r²SCAN gives hcp Sc (space group P63/mmc) (remark: without LO-TO splitting) a highest phonon wavenumber at q = 0 (without LO–TO splitting) of 236 cm-1. Measurements on it find a highest zone-centre phonon of 230.5 cm⁻¹ (inelastic neutron scattering). GGA-PBEsol predicts that cubic ScAs (scandium arsenide) (space group F-43m) (remark: without LO-TO splitting) has a highest phonon wavenumber at q = 0 (without LO–TO splitting) of 248 cm-1. PET-MAD-S 1.6 (machine-learned potential) predicts that orthorhombic Ti3Mo5N8 (titanium molybdenum nitride) (space group Pmm2) (remark: without LO-TO splitting) has a highest phonon wavenumber at q = 0 (without LO–TO splitting) of 579 cm-1. GGA-PBE gives Ba2CaMoO6 (space group I4/m) (remark: without LO-TO splitting) a highest phonon wavenumber at q = 0 (without LO–TO splitting) of 757 cm-1. Experiment gives Ba2CaMoO6 (Fm-3m) a highest zone-centre phonon of 802 cm⁻¹ (powder, Raman). PET-OMat-S (machine-learned potential) predicts that trigonal Ga3Al3PAs5 (space group P3m1) (remark: without LO-TO splitting) has a highest phonon wavenumber at q = 0 (without LO–TO splitting) of 420 cm-1. GGA-PBEsol gives nickeline (NiAs) (space group P63/mmc) (-2% biaxial strain in the (0001) plane) (remark: without LO-TO splitting) a highest phonon wavenumber at q = 0 (without LO–TO splitting) of 273 cm-1. GGA-PBEsol gives tetragonal YAgTe2 (yttrium silver telluride) (space group P-421m) (uniaxially strained by +1% along [110]) (remark: without LO-TO splitting) a highest phonon wavenumber at q = 0 (without LO–TO splitting) of 177 cm-1. GGA-PBE gives tetragonal NaAgSe (sodium silver selenide) (space group P4/nmm) (biaxially strained by -1.5% in the (001) plane) (remark: doubtful: the pseudopotential, basis or grid may have caused an error; without LO-TO splitting) a highest phonon wavenumber at q = 0 (without LO–TO splitting) of 166 cm-1. GGA-PBEsol predicts that Mg3SeTe2 (space group I-4m2) (remark: without LO-TO splitting) has a highest phonon wavenumber at q = 0 (without LO–TO splitting) of 294 cm-1. Tersoff (force field) predicts that orthorhombic GeSi11 (space group Pmm2) (remark: without LO-TO splitting) has a highest phonon wavenumber at q = 0 (without LO–TO splitting) of 533 cm-1. MACE-MPA-0 (machine-learned potential) gives trigonal SrCaSb4O12 (space group P-31m) (remark: without LO-TO splitting) a highest phonon wavenumber at q = 0 (without LO–TO splitting) of 642 cm-1. SevenNet-0+D3(BJ) (machine-learned potential) gives YAlO3 (space group R-3c) (+2.25% biaxial strain in the (0001) plane, other dimensions held) (remark: without LO-TO splitting) a highest phonon wavenumber at q = 0 (without LO–TO splitting) of 707 cm-1.